Computed values

crystal & symmetry & case & theory & remark & result & experimental value \\
\hline
cubic CsPbBr3 & Pm-3m & - & GLLB-SC & - & hole mass (harmonic mean over directions) 0.198 m_e & CsPbBr3 (Pnma): hole mass = 0.26 m_e (angle-resolved photoelectron spectroscopy) \\
GaAl₂P₃ & P3m1, no. 156 & in the GaAl₂As₃ lattice & DFT (PBE) & - & hole mass (harmonic mean over directions) 0.225 m_e & - \\
MoCrO₆ & Amm2, no. 38 & +1.2% biaxial strain parallel to (001) & r2SCAN meta-GGA & - & hole mass (harmonic mean over directions) 1.502 m_e & - \\
ScNbO4 & Cmmm & - & DFT (PBE) & - & hole mass (harmonic mean over directions) 2.159 m_e; shear modulus (Hill average) 90.47 GPa; Young's modulus (Hill average) 232.9 GPa & - \\
SiO2 & P6222 & -0.8% biaxial strain in the (10-10) plane & GLLB-SC & doubtful & hole mass (harmonic mean over directions) 3.120 m_e & - \\
ordered In₀.₃₇₅Ga₀.₆₂₅Se & - & two-dimensional structure & r²SCAN+D3(BJ) & doubtful & hole mass (harmonic mean over directions) 7.016 m_e & - \\
ordered Sn₀.₇₅Ge₀.₂₅O₂ & Cmmm, no. 65 & - & DFT (PBEsol) & - & hole mass (harmonic mean over directions) 1.419 m_e & - \\
SrHfO₃ (strontium hafnium oxide) & Amm2, no. 38 & - & DFT (PBE) & doubtful & hole mass (harmonic mean over directions) 1.334 m_e & - \\
Pb₂BiNbO₆ & Amm2, no. 38 & - & DFT (PBE) & doubtful & hole mass (harmonic mean over directions) 0.910 m_e & - \\
ordered Sn₀.₅Si₀.₅O₂ & P2₁, no. 4 & +3% biaxial strain parallel to (001) & DFT (PBEsol) & doubtful & hole mass (harmonic mean over directions) 4.956 m_e & - \\
α-rhodium sesquioxide & - & -0.75% biaxial strain parallel to (101̄0) & DFT (PBE) & - & hole mass (harmonic mean over directions) 2.164 m_e; energy relative to the unstrained cell 1.274 meV/atom; mean in-plane stress, positive in tension -2.356 GPa & - \\
CuPt-type In₀.₅Ga₀.₅P & - & -0.75% biaxial strain parallel to (0001) & mBJ & - & hole mass (harmonic mean over directions) 0.278 m_e & - \\
B1 sodium iodide & - & - & TPSS & - & hole mass (harmonic mean over directions) 0.818 m_e & - \\
Ge3N4 & P31c & - & DFT (PBE) & doubtful & hole mass (harmonic mean over directions) 1.401 m_e & - \\
ordered ZnS₀.₁Se₀.₈Te₀.₁ & Cm, no. 8 & -2% biaxial strain parallel to (001) & DFT (PBEsol) & doubtful & hole mass (harmonic mean over directions) 0.268 m_e & - \\
Pb2SSe & - & sheet & DFT (PBE) & doubtful & hole mass (harmonic mean over directions) 0.133 m_e & - \\
YAlO₃ (yttrium monoaluminate) & Imma, no. 74 & +2% biaxial strain parallel to (001) & GLLB-SC & doubtful & hole mass (harmonic mean over directions) 1.835 m_e & - \\
zinc-blende InP & F-43m & +0.75% uniaxial strain along [110] & GLLB-SC & - & hole mass (harmonic mean over directions) 0.171 m_e & unstrained InP (zincblende, F-43m): hole mass = 0.6 m_e \\
Ba2AlTaO6 & P4/mmm & on the lattice of Sr2AlTaO6 & DFT (PBE) & doubtful & hole mass (harmonic mean over directions) 1.403 m_e & - \\
TiSiO₄ (titanium orthosilicate) & P3̄m1, no. 164 & under 6 GPa & r2SCAN meta-GGA & - & hole mass (harmonic mean over directions) 1.125 m_e & - \\
ZnInGaTe₄ & C2, no. 5 & - & LAK & - & hole mass (harmonic mean over directions) 0.272 m_e & - \\
YLuSi₂O₇ & C2, no. 5 & in the LuInSi₂O₇ lattice & DFT (PBEsol) & - & hole mass (harmonic mean over directions) 2.774 m_e & - \\
ordered W₀.₂₅Mo₀.₇₅S₀.₇₅Te₁.₂₅ & Cm, no. 8 & [010], [001] shear strain component = +3.6% & rVV10 & - & hole mass (harmonic mean over directions) 1.899 m_e; energy relative to the unstrained cell 5.108 meV/atom; shear stress 1.925 GPa & - \\
Al₁₂As₉SbP₂ & Pm, no. 6 & - & DFT (PBEsol) & - & hole mass (harmonic mean over directions) 0.249 m_e & - \\